DFT results

Q: What does DFT-r2SCAN give for ThC (P6_3/mmc)?
A: The volume is 19 Å³/atom.
Measurements on ThC (Fm-3m) find a volume of 24.46 Å³/atom (diffraction).